formula & space group & case & method & remark & result & experiment \\
\hline
Hf2Ta2SSe7 & P3m1 & - & r2SCAN+D3(BJ) & - & lattice constant a 3.604 Å; lattice constant c 24.70 Å; density 7.792 g/cm³; mean distance to the nearest neighbour 2.606 Å & - \\
FeGeMnRh & No. 216 & (111) plane strained biaxially by -2.4% & GGA-PBEsol & - & lattice constant a 5.769 Å; density 9.917 g/cm³; mean distance to the nearest neighbour 2.467 Å; shortest distance from Fe to its first shell of neighbours 2.460 Å; longest distance from Fe to its first shell of neighbours 2.610 Å; strain normal to the (111) plane 2.147 % & - \\
CoNi₃ & No. 187 & (0001) plane strained biaxially by +1% & r2SCAN meta-GGA & - & lattice constant a 2.485 Å; lattice constant c 8.023 Å; density 9.097 g/cm³; mean distance to the nearest neighbour 2.460 Å; shortest distance from Ni to its first shell of neighbours 2.455 Å; longest distance from Ni to its first shell of neighbours 2.485 Å & - \\
Pt4NiCu5 & C2/m & - & r2SCAN meta-GGA & - & lattice constant a 13.56 Å; lattice constant b 3.791 Å; lattice constant c 5.263 Å; density 14.65 g/cm³; mean distance to the nearest neighbour 2.589 Å; β of the conventional cell 104.3 ° & - \\
Co₃NiSi₈ & No. 65 & - & r2SCAN meta-GGA & - & lattice constant a 7.533 Å; lattice constant b 10.65 Å; lattice constant c 3.759 Å; density 5.070 g/cm³; mean distance to the nearest neighbour 2.294 Å; shortest distance from Co to its first shell of neighbours 2.289 Å & - \\
C₉Si₂Sn & No. 115 & +1.2% axial strain in the [110] direction & r2SCAN meta-GGA & - & lattice constant a 2.864 Å; lattice constant c 12.76 Å; density 4.489 g/cm³; mean distance to the nearest neighbour 1.736 Å; shortest distance from C to its first shell of neighbours 1.643 Å; longest distance from C to its first shell of neighbours 1.839 Å & - \\
CoSiV & No. 62 & - & r2SCAN meta-GGA & - & lattice constant a 5.931 Å; lattice constant b 3.516 Å; lattice constant c 6.771 Å; density 6.489 g/cm³; mean distance to the nearest neighbour 2.316 Å; shortest distance from Si to its first shell of neighbours 2.225 Å & a = 5.941 Å (powder, Guinier X-ray diffraction, on the paper's own axes) \\
Hf5Se9Te & P3m1 & -1% biaxial strain in the (0001) plane & r2SCAN+D3(BJ) & - & lattice constant a 3.725 Å; lattice constant c 31.47 Å; density 7.600 g/cm³; mean distance to the nearest neighbour 2.668 Å; shortest distance from Hf to its first shell of neighbours 2.632 Å; longest distance from Hf to its first shell of neighbours 2.859 Å & - \\
RhSn₂ & No. 64 & (010) plane strained biaxially by -1% & r2SCAN meta-GGA & - & lattice constant a 12.18 Å; lattice constant b 6.380 Å; lattice constant c 6.254 Å; density 9.300 g/cm³; mean distance to the nearest neighbour 2.746 Å; shortest distance from Rh to its first shell of neighbours 2.736 Å & unstrained RhSn2 (CoGe2 type): density = 9.39 g/cm³ (low-temperature form) \\
HfNiCuAl & P-3m1 & - & r2SCAN meta-GGA & - & lattice constant a 4.116 Å; lattice constant c 7.958 Å; density 9.323 g/cm³; mean distance to the nearest neighbour 2.501 Å & - \\
CoIr₉Ru₂ & No. 123 & (001) plane strained biaxially by +2.4% & GGA-PBEsol & - & lattice constant a 3.886 Å; lattice constant c 11.16 Å; density 19.61 g/cm³; mean distance to the nearest neighbour 2.680 Å; shortest distance from Co to its first shell of neighbours 2.673 Å; longest distance from Co to its first shell of neighbours 2.748 Å & - \\
Co₄SnU & No. 216 & +1.5% axial strain in the [111] direction & r2SCAN meta-GGA & - & lattice constant a 6.900 Å; density 11.98 g/cm³; mean distance to the nearest neighbour 2.544 Å; shortest distance from Co to its first shell of neighbours 2.386 Å; longest distance from Co to its first shell of neighbours 2.496 Å; mean transverse strain -0.493 % & - \\
CrCsS₂ & No. 71 & FM spin arrangement & r2SCAN meta-GGA & - & lattice constant a 5.821 Å; lattice constant b 7.182 Å; lattice constant c 11.86 Å; density 3.336 g/cm³; mean distance to the nearest neighbour 2.596 Å & - \\
C₂₂H₁₄N₂ & No. 14 & at p = 6 GPa & r2SCAN+D3(BJ) & - & lattice constant a 8.536 Å; lattice constant b 4.912 Å; lattice constant c 14.24 Å; density 1.796 g/cm³; mean distance to the nearest neighbour 1.152 Å; shortest distance from N to its first shell of neighbours 1.010 Å & - \\
CoCu₂I₄ & No. 42 & (001) plane strained biaxially by +2.25% & r2SCAN meta-GGA & - & lattice constant a 8.748 Å; lattice constant b 8.752 Å; lattice constant c 11.48 Å; density 5.242 g/cm³; mean distance to the nearest neighbour 2.599 Å; shortest distance from Cu to its first shell of neighbours 2.618 Å & - \\
Nb₅Se₄ & No. 87 & - & r2SCAN meta-GGA & - & lattice constant a 9.945 Å; lattice constant c 3.449 Å; density 7.599 g/cm³; mean distance to the nearest neighbour 2.639 Å & a = 9.868, c = 3.447 Å (Ti5Te4 type, single crystal, single-crystal X-ray diffraction) \\
MgN₂V & No. 166 & FM spin arrangement & GGA-PBEsol & - & lattice constant a 2.888 Å; lattice constant c 14.97 Å; density 4.757 g/cm³; mean distance to the nearest neighbour 2.055 Å & - \\
Al₃CuNiPdY₃ & No. 174 & - & r2SCAN meta-GGA & - & lattice constant a 7.011 Å; lattice constant c 4.019 Å; density 5.594 g/cm³; mean distance to the nearest neighbour 2.715 Å & - \\
MnZn & No. 123 & parallel spins & GGA-PBEsol & - & lattice constant a 2.691 Å; lattice constant c 3.523 Å; density 7.832 g/cm³; mean distance to the nearest neighbour 2.593 Å & - \\
chalcopyrite AgAlSe2 & I-42d & -1% uniaxial strain along [001] & HSE06 hybrid DFT & - & lattice constant a 6.030 Å; lattice constant c 10.86 Å; density 4.924 g/cm³; mean distance to the nearest neighbour 2.465 Å; shortest distance from Se to its first shell of neighbours 2.395 Å; longest distance from Se to its first shell of neighbours 2.674 Å & unstrained AgAlSe2 (chalcopyrite, I-42d): a = 5.968, c = 10.77 Å (298 K), density = 5.07 g/cm³ (X-ray) \\
Al₃C₂NTi₆ & No. 182 & (0001) plane strained biaxially by +0.75% & r2SCAN meta-GGA & - & lattice constant a 5.304 Å; lattice constant c 13.55 Å; density 4.085 g/cm³; mean distance to the nearest neighbour 2.287 Å; shortest distance from Al to its first shell of neighbours 2.856 Å; longest distance from Al to its first shell of neighbours 3.064 Å & - \\
R-Nb₂O₅ & No. 12 & (100) plane strained biaxially by +1.5% & HSE06 hybrid DFT & - & lattice constant a 12.67 Å; lattice constant b 3.875 Å; lattice constant c 4.037 Å; density 4.454 g/cm³; mean distance to the nearest neighbour 1.843 Å; shortest distance from O to its first shell of neighbours 1.747 Å & unstrained Nb2O5 (monoclinic): density = 4.6 g/cm³ \\
HfS₈Sn₂Zr & No. 10 & - & HSE06+D3 & - & lattice constant a 6.370 Å; lattice constant b 3.632 Å; lattice constant c 12.14 Å; density 4.515 g/cm³; mean distance to the nearest neighbour 2.539 Å; β of the conventional cell 91.17 ° & - \\
As₂S₂Se & No. 160 & (0001) plane strained biaxially by -1% & HSE06+D3 & - & lattice constant a 3.599 Å; lattice constant c 27.77 Å; density 4.684 g/cm³; mean distance to the nearest neighbour 2.540 Å; shortest distance from Se to its first shell of neighbours 2.558 Å; longest distance from Se to its first shell of neighbours 2.558 Å & - \\
AsO₂ & No. 53 & at p = 1.5 GPa & r2SCAN+D3(BJ) & - & lattice constant a 5.928 Å; lattice constant b 4.882 Å; lattice constant c 5.251 Å; density 4.673 g/cm³; mean distance to the nearest neighbour 1.786 Å; shortest distance from As to its first shell of neighbours 1.779 Å & - \\
AuY₄Zn & No. 123 & (001) plane strained biaxially by +1.2% & r2SCAN meta-GGA & - & lattice constant a 3.613 Å; lattice constant c 12.50 Å; density 6.288 g/cm³; mean distance to the nearest neighbour 3.083 Å; shortest distance from Zn to its first shell of neighbours 3.072 Å; longest distance from Zn to its first shell of neighbours 3.072 Å & - \\
HgPbSe₆Sn₄ & No. 10 & (010) plane strained biaxially by +2% & r2SCAN meta-GGA & - & lattice constant a 7.505 Å; lattice constant b 4.170 Å; lattice constant c 10.59 Å; density 6.798 g/cm³; mean distance to the nearest neighbour 2.946 Å; shortest distance from Pb to its first shell of neighbours 3.043 Å & - \\
GaMnRhRu & No. 160 & at p = 3 GPa & GGA-PBEsol & - & lattice constant a 4.185 Å; lattice constant c 10.25 Å; density 10.53 g/cm³; mean distance to the nearest neighbour 2.554 Å; shortest distance from Ru to its first shell of neighbours 2.546 Å; longest distance from Ru to its first shell of neighbours 2.569 Å & - \\
Bi2O2S & Pnnm & at 1.5 GPa & HSE06 hybrid DFT & doubtful: the cell's symmetry or starting geometry may have kept it from a lower structure & lattice constant a 3.805 Å; lattice constant b 11.89 Å; lattice constant c 3.806 Å; density 9.297 g/cm³; mean distance to the nearest neighbour 2.467 Å; shortest distance from S to its first shell of neighbours 3.182 Å & Bi2O2S (Pnnm): a = 3.874 Å (X-ray diffraction, on the paper's own axes) \\
Fe6CoPt2Ni & P4mm & - & GGA-PBEsol & - & lattice constant a 2.711 Å; lattice constant c 16.34 Å; density 11.65 g/cm³; mean distance to the nearest neighbour 2.495 Å & - \\
HfS₃TeV & No. 156 & (0001) plane strained biaxially by -3% & r2SCAN+rVV10 & - & lattice constant a 3.463 Å; lattice constant c 12.48 Å; density 5.805 g/cm³; mean distance to the nearest neighbour 2.494 Å; shortest distance from Te to its first shell of neighbours 2.784 Å; longest distance from Te to its first shell of neighbours 2.784 Å & - \\
As₂Nb & No. 12 & (100) plane strained biaxially by -2% & r2SCAN meta-GGA & - & lattice constant a 9.388 Å; lattice constant b 3.346 Å; lattice constant c 7.679 Å; density 7.609 g/cm³; mean distance to the nearest neighbour 2.596 Å; shortest distance from As to its first shell of neighbours 2.442 Å & As2Nb (C2/m): a = 9.356, b = 3.382, c = 7.797 Å (powder XRD, on the paper's own axes); unstrained As2Nb (monoclinic, C2/m): density = 7.41 g/cm³ \\